{"compound": "rhombohedral Sr2CuSi", "space_group": "No. 160", "method": "HSE", "remark": "without LO-TO splitting", "highest zone-center phonon [cm⁻¹]": 247}
{"compound": "rock-salt SrO", "system": "uniaxial [111] strain of -1.6%", "method": "r²SCAN", "remark": "without LO-TO splitting", "highest zone-center phonon [cm⁻¹]": 219, "experiment": "unstrained SrO (Fm-3m): highest zone-centre phonon = 224 cm⁻¹"}
{"compound": "Hg3Zn2S5", "space_group": "Imm2", "method": "GGA-PBEsol", "remark": "doubtful: the gap is so narrow that the bands may be inverted", "electron effective mass [electron masses]": 0.04}
{"compound": "monoclinic AlNbO4", "system": "biaxially strained by +1% in the (001) plane", "method": "HSE06+BSE", "binding energy of the lowest direct exciton [eV]": 1.155, "energy of the lowest bright exciton [eV]": 4.395, "refractive index at 589 nm with excitons": 2.090}
{"compound": "monoclinic Sr5CaO6", "space_group": "No. 12", "method": "GGA-PBEsol", "hole mass (harmonic mean over directions) [m_e]": 0.822, "shear modulus (Hill average) [GPa]": 61.53, "Young's modulus (Hill average) [GPa]": 152.2, "Poisson's ratio (Hill average)": 0.237, "longitudinal speed of sound in a polycrystal [km/s]": 6.041}
{"compound": "trigonal AlBN2", "space_group": "No. 156", "method": "HSEsol", "calculated smallest direct gap [eV]": 6.445}
{"compound": "BaNi3", "space_group": "R-3m", "system": "+2% uniaxial strain along [0001]", "method": "LDA", "density of states within about 0.2 eV of the Fermi level [states/eV per atom]": 0.880, "mean Fermi velocity [10⁵ m/s]": 2.852, "energy relative to the unstrained cell [meV/atom]": 2.621, "uniaxial stress, positive in tension [GPa]": 2.595}
{"compound": "orthorhombic Y2SeSCl2", "space_group": "No. 25", "method": "LDA", "volume [Å³ per atom]": 26}
{"compound": "rhombohedral Sr2Zn3Ge", "space_group": "No. 166", "method": "r²SCAN", "density of states within about 0.2 eV of the Fermi level [states/eV per atom]": 0.499, "Drude plasma energy (mean over directions) [eV]": 5.297, "Drude plasma energy (in the basal plane) [eV]": 4.674, "Drude plasma energy (along c) [eV]": 6.363, "resistivity times mean free path, ρλ (mean over directions) [10⁻¹⁶ Ω m²]": 12.57, "resistivity times mean free path, ρλ (in the basal plane) [10⁻¹⁶ Ω m²]": 14.95}
{"compound": "tetragonal MgCd2Ir2Ag", "space_group": "No. 107", "method": "HSE", "calculated band gap [eV]": 0.0}
{"compound": "tetragonal YScO2H2", "space_group": "No. 115", "method": "GGA-PBEsol", "formation energy [eV per atom]": -2.3}
{"compound": "hexagonal HfSi2", "space_group": "No. 180", "method": "r2SCAN+rVV10", "volume [Å³ per atom]": 16, "experiment": "HfSi2 (Cmcm): volume = 16.23 Å³/atom (diffraction)"}
{"compound": "tetragonal Ca2LaGaN", "space_group": "No. 123", "method": "r2SCAN+SOC", "density of states within about 0.2 eV of the Fermi level [states/eV per atom]": 0.971}
{"compound": "rhombohedral HfCoNiSi3", "space_group": "No. 160", "system": "under biaxial strain of +1% in the (0001) plane, other dimensions fixed", "method": "TM", "density of states within about 0.2 eV of the Fermi level [states/eV per atom]": 0.352, "energy relative to the unstrained cell [meV/atom]": 3.161, "mean in-plane stress, positive in tension [GPa]": 3.786}
{"compound": "orthorhombic Cs2AuAs", "space_group": "No. 63", "method": "LDA (VWN)", "calculated band gap [eV]": 0.8}
{"compound": "tetragonal Ta2RuNi", "space_group": "No. 123", "method": "GGA-PBEsol", "density of states within about 0.2 eV of the Fermi level [states/eV per atom]": 0.833, "mean Fermi velocity [10⁵ m/s]": 4.946, "shear modulus (Hill average) [GPa]": 69.06, "Young's modulus (Hill average) [GPa]": 189.6, "elastic constant C11 [GPa]": 288.0, "elastic constant C12 [GPa]": 227.5}